Simulation summary

When hexagonal Mn3Ge in P6_3/mmc is calculated with GGA-PBE, the formation energy is -0.1 eV per atom.

When WMo3Te8 in Pmm2 is calculated with LDA (remark: doubtful), the mean electron effective mass is 0.51 electron masses.

We ran HSE06@PBE on monoclinic InAl5PAs5 in Cm and found that its calculated band gap is 1.9 eV.

We ran GGA-PBE on rhombohedral SnGeSe2 in R-3m (-2.4% isotropic strain within the (0001) plane) and found that its energy relative to the unstrained cell is 8.157 meV/atom and its mean in-plane stress, positive in tension is -2.134 GPa.

As measured, LaHfNO2 (Pnma) has a band gap of 3.35 eV. When LaHfNO2 in Imma is calculated with r²SCAN, the calculated band gap is 2.7 eV.

We ran GGA-PBEsol on tetragonal TaVO5 in I4mm (20 GPa) and found that its change in volume is -21.02 %.

We ran GGA-PBEsol on HfZrSe4 in P21/m and found that its mean distance from the Se site to its 2 nearest neighbours is 2.698 Å.

We ran MACE-MPA-0 (machine-learned potential) on monoclinic Ge2Bi2SeTe4 in Cm (remark: without LO-TO splitting) and found that its highest zone-center phonon frequency is 175 cm⁻¹.

We ran GGA-PBE on tetragonal HfTiO4 (hafnium titanate) in I-4m2 (+0.75% isotropic strain within the (001) plane) and found that its energy relative to the unstrained cell is 1.149 meV/atom and its mean in-plane stress, positive in tension is 2.022 GPa.

When rhombohedral InGa3O6 in R3 (-1% isotropic strain within the (0001) plane) is calculated with GGA-PBEsol (remark: doubtful), the hole mass (harmonic mean over directions) is 1.422 m_e.

When rhombohedral IrNi3 in R-3m is calculated with GGA-PBE, the formation energy is 0.1 eV per atom.

When hexagonal Ti6BSi2 in P-62m (+2% isotropic strain within the (0001) plane) is calculated with GGA-PBE, the density of states within about 0.2 eV of the Fermi level is 0.642 states/eV per atom, the energy relative to the unstrained cell is 10.06 meV/atom and the mean in-plane stress, positive in tension is 5.487 GPa.

When LuInO3 in C2/m (on the lattice of LuGaO3) is calculated with GGA-PBE, the mean distance to the nearest neighbour is 2.063 Å and the mean distance from the In site to its 4 nearest neighbours is 2.113 Å.

We ran GGA-PBEsol on rhombohedral Ti2Pt2GeSi in R3m (+2% isotropic strain within the (11-20) plane) and found that its lattice constant a is 4.201 Å, its lattice constant c is 20.79 Å, its density is 9.376 g/cm³, its mean distance to the nearest neighbour is 2.544 Å, its shortest distance from Pt to its first shell of neighbours is 2.531 Å and its longest distance from Pt to its first shell of neighbours is 2.636 Å.

We ran GGA-PBE on vacancy-ordered double perovskite potassium hexachlorotitanate in Fm-3m and found that its mean electronic relative permittivity is 3.483, its long-wavelength refractive index (mean over directions) is 1.866 and its birefringence (extraordinary less ordinary index) is 0.000.

We ran GGA-PBE on a two-dimensional crystal of GeBi2Te4 (ε_biax = +4% in plane) (remark: doubtful) and found that its work function is 5.5 eV.

When rhombohedral LiGdSe2 in R-3m is calculated with GGA-PBEsol, the lattice constant a is 4.056 Å, the lattice constant c is 19.11 Å, the density is 5.893 g/cm³ and the mean distance to the nearest neighbour is 2.820 Å.

When monoclinic Sn2Ge2SeS2Te in Pm is calculated with rev-vdW-DF2, the volume is 26 Å³ per atom.

When tetragonal Al2CoCu in P4/mmm (ε_[110] = +0.8%, uniaxial) is calculated with LDA (remark: without LO-TO splitting), the highest zone-center phonon frequency is 385 cm⁻¹.

We ran GGA-PBEsol on monoclinic LuScSi2O7 in C2 (4 GPa) and found that its volume is 12 Å³ per atom.

When tetragonal Cd2ZnSe3 in I-4m2 is calculated with GGA-PBEsol, the volume is 26 Å³ per atom.

When orthorhombic VNb2TaO8 in Cmmm is calculated with GGA-PBEsol, the net magnetic moment is 0.3 μB per atom.

When cubic PdPtMn2 in F-43m is calculated with GGA-PBEsol (remark: not the ground state), the volume is 14 Å³ per atom.

When Ti4CdAlC2 in P-6m2 is calculated with r²SCAN, the density of states within about 0.2 eV of the Fermi level is 0.464 states/eV per atom.

When cubic Ag3Zn in Pm-3m is calculated with GGA-PBE (remark: doubtful), the density of states within about 0.2 eV of the Fermi level is 0.265 states/eV per atom.

As measured, SiO2 (alpha quartz, P3121) has a formation enthalpy of -910.94 kJ/mol, or -3.1471 eV/atom. When orthorhombic tridymite (silica) in C222_1 is calculated with GGA-PBE, the formation energy is -2.8 eV per atom.

When tetragonal Ge2TiZrO6 in P4/mmm is calculated with r2SCAN+rVV10 (remark: doubtful: it includes the strain energy of another functional's geometry), the formation energy is -2.2 eV per atom.

When HfPtS2Se2 in P2/m (+2.25% shear strain between [001] and [010]) is calculated with r2SCAN+rVV10, the energy relative to the unstrained cell is 1.292 meV/atom and the shear stress is 0.828 GPa.

When trigonal WMoSeTe3 in P3m1 (2 GPa) is calculated with LDA, the volume is 22 Å³ per atom.

When monoclinic SnSi3O8 in C2 is calculated with GGA-PBEsol, the shear modulus (Hill average) is 22.55 GPa and the Young's modulus (Hill average) is 38.72 GPa.

We ran MACE-MPA-0 (machine-learned potential) on cubic MoGe in P2_13 (+2% biaxial strain in (001), no Poisson relaxation) and found that its energy relative to the unstrained cell is 13.84 meV/atom and its mean in-plane stress, positive in tension is 6.873 GPa.

When tetragonal SrV12Mn16 in I-42m is calculated with GGA-PBE, the lattice constant a is 9.107 Å and the lattice constant c is 9.090 Å.